| crystal | symmetry | system | method | remark | result | expt. |
|---|---|---|---|---|---|---|
| In2Ga2PSb3 | Cm | pressure: 4.5 GPa | B1WC | - | calculated band gap 1.05 eV | - |
| chromium copper selenide (CrCuSe4) | P2/m | same cell size and shape as CrAuSe4 | LDA | - | calculated band gap 0.00 eV | - |
| Al4NP3 | Amm2 | (001) plane strained biaxially by +0.75% | GGA-PBEsol | - | lattice constant a 3.687 Å; lattice constant b 7.439 Å; lattice constant c 10.26 Å; density 2.535 g/cm³; mean distance to the nearest neighbour 2.147 Å; shortest distance from N to its first shell of neighbours 1.971 Å | - |
| Ag2HgSiSSe3 | Cm | - | HSE06 | - | calculated band gap 1.01 eV | - |
| cesium rubidium telluride (CsRbTe) | P4/nmm | (001) plane strained biaxially by -1.5% | WC | - | calculated band gap 1.92 eV | - |
| vanadium boride (VB2) | R-3m | ε_[0001] = -1.6%, uniaxial | HSE06 | without LO-TO splitting | top optical phonon 995 cm⁻¹ | - |
| BaSrRh2Co2As4 | C222 | - | SOGGA | - | density of states within about 0.4 eV of the Fermi level 0.723 states/eV per atom; energy of mixing from SrRhCoAs2 and BaRhCoAs2 in the I-4m2 structure 5.154 meV/atom | - |
| lanthanum aluminum germanide (LaAlGe) | P6/mmm | - | vdW-DF-C09 | - | calculated band gap 0.00 eV | LaAlGe (body-centred tetragonal, LaPtSi type, I41md): band gap = 0 eV (metallic, no gap) |